ordered Sc0.5In0.5N (R-3m, #166), at 5 GPa
functional: WC
volume per atom: 11.7 Å³/atom

YAgO2 (P6_3/mmc, #194)
functional: DFT-PBEsol
calculated E_gap: 2.60 eV

Cu4ZnAl (C2/m, #12), -0.75% biaxial strain in the (100) plane
functional: DFT (r2SCAN)
remark: doubtful: it relaxed to a cell whose proportions differ from the given one's by over 8%; without LO-TO splitting
maximum zone-center phonon frequency (no LO-TO splitting): 318 cm-1

Zr3TiBi2As2 (P3m1)
functional: DFT (r2SCAN)
remark: without LO-TO splitting
maximum zone-center phonon frequency (no LO-TO splitting): 268 cm-1

ordered Ta0.5Nb0.5As2 (Cm, #8), -1.5% uniaxial strain along [001]
functional: WC
volume per atom: 17.6 Å³/atom

Na2LiInBr2Cl4 (P1, #1)
functional: DFT-PBEsol
volume per atom: 26.4 Å³/atom

ordered CdCl1.5Br0.5 (Pmm2, #25)
functional: rVV10
remark: without LO-TO splitting
maximum zone-center phonon frequency (no LO-TO splitting): 231 cm-1

YPt6Sb (P4/mmm)
functional: HISS
calculated E_gap: 0.00 eV

BiAlPAs (Cc)
functional: DFT-PBEsol
enthalpy of formation: -0.10 eV atom⁻¹

MgTe (Fm-3m), +3% biaxial strain in the (111) plane
functional: vdW-DF3-opt1
volume per atom: 27.1 Å³/atom
experiment: unstrained MgTe (P63mc): volume 32.42 Å³/atom (diffraction)

CaSrAgGa (F-43m)
functional: MS0
enthalpy of formation: -0.30 eV atom⁻¹

MgSe (magnesium selenide) (R3m, #160), +1.6% uniaxial strain along [1-100]
functional: mBJ
calculated E_gap: 4.00 eV
experiment: unstrained MgSe (zincblende, F-43m): band gap 4.0 eV

Mg2SnHg3Se3Te3 (Cm, #8), on the lattice of Mg2ZnHg3Se3Te3
functional: TASK
calculated E_gap: 1.55 eV

kesterite-type CZTS, +3% uniaxial strain along [001]
functional: hybrid DFT (HSE06)
unit-cell edge length a: 5.392 angstrom
c lattice constant: 11.20 angstrom
mass density: 4.481 g/cm³
mean nearest-neighbour distance: 2.352 angstrom
d_min(Cu–first shell): 2.338 angstrom
distance from copper to the furthest atom in its first coordination sphere: 2.341 angstrom
experiment: unstrained Cu2ZnSnS4 (kesterite, I-4): a = 5.427, c = 10.84 Å; unstrained Cu2ZnSnS4 (tetragonal, I-4): density 4.49 g/cm³ (directly measured density)

half-Heusler TiPtGe, +0.8% biaxial strain in the (001) plane
functional: DFT-PBEsol
lowest zone-center optical phonon frequency (negative if imaginary): 196.0 cm-1

SrLaIr (Cmcm, #63)
functional: DFT (LDA)
electronic density of states near the Fermi level (within about 0.2 eV): 0.658 states/eV per atom

stannite Cu2MnSnS4 (I-42m), +1% biaxial strain in the (110) plane
functional: DFT-PBEsol
volume per atom: 19.8 Å³/atom

Al6As5N (P31m, #157)
functional: DFT-PBEsol
remark: doubtful
one-third of the trace of the high-frequency dielectric tensor: 9.686
orientation-averaged phonon thermal conductivity at room temperature: 24.51 W/mK
lattice thermal conductivity κ⊥ (normal to c) at room temperature: 24.66 W/mK
lattice thermal conductivity parallel to c (300 K): 24.21 W/mK
κl,avg (300 K, no isotope scattering): 24.51 W/mK
zero-frequency electronic refractive index (directional average): 3.112

Hf3Zn2In (P4/mmm, #123)
functional: DFT (r2SCAN)
ρλ figure of merit for c-axis transport: 21.88 10⁻¹⁶ Ω m²

CrNiIrPt (Pmmm, #47)
functional: r2SCAN+rVV10
electronic density of states near the Fermi level (within about 0.2 eV): 1.018 states/eV per atom
mean carrier speed at the Fermi energy: 3.166 10⁵ m/s
spin polarization around the Fermi energy: 47.46 %
max. atomic spin moment ms: 2.711 μ_B

B3AlP2Sb2 (P3m1, #156)
functional: HISS
calculated lowest direct band-gap energy E_dir: 1.401 eV
orientationally averaged effective hole mass (harmonic average): 0.301 m0
arithmetic mean of the Voigt and Reuss shear moduli: 92.29 GPa
VRH Young's modulus: 219.6 GPa
elastic modulus C11: 249.6 GPa
elastic modulus C12: 54.82 GPa

ScKTe2 (P-3m1, #164)
functional: DFT-PBEsol
remark: doubtful
low-frequency dielectric constant: 16.8

Ni4AlGe3 (Im-3m, #229)
functional: DFT (r2SCAN)
mass density: 8.127 g/cm³
mean nearest-neighbour distance: 2.515 angstrom
unit-cell edge length a: 5.809 angstrom
average distance from Al to its 8 nearest neighbors: 2.515 angstrom
average distance from Ge to its 8 nearest neighbors: 2.515 angstrom

CaPdSiN (P4/nmm)
functional: PET-OMAD-S (machine-learned potential)
volume per atom: 15.5 Å³/atom

CuIn2 (Fm-3m, #225)
functional: SevenNet-l3i5 (machine-learned potential)
enthalpy of formation: -0.02 eV atom⁻¹

ZrSnS2Te2 (P3m1, #156), -1.5% uniaxial strain along [11-20]
functional: DFT (LDA)
volume per atom: 25.5 Å³/atom

Cs4GaI5 (I4)
functional: DFT (LDA)
calculated E_gap: 3.32 eV

MgZn3S3Se (Amm2, #38)
functional: DFT-PBEsol
one-third of the trace of the high-frequency dielectric tensor: 5.863
zero-frequency electronic refractive index (directional average): 2.421

Rb3ClI2 (P-3m1)
functional: hybrid DFT (HSE06)
mass density: 3.266 g/cm³
mean nearest-neighbour distance: 3.551 angstrom
unit-cell edge length a: 5.057 angstrom
c lattice constant: 12.52 angstrom
mean distance d_avg of the 6 nearest atoms from the Rb site: 3.593 angstrom

Zn6Se5S (P31m, #157)
functional: DFT-PBEsol
one-third of the trace of the high-frequency dielectric tensor: 7.026
zero-frequency electronic refractive index (directional average): 2.651
refractive index difference ne − no: 0.025

ordered In0.75Al0.25As (R3m, #160)
functional: LDA+SOC
volume per atom: 26.0 Å³/atom

3R-silver indium oxide
functional: HSEsol
volume per atom: 14.3 Å³/atom
experiment: volume 14.63 Å³/atom (diffraction)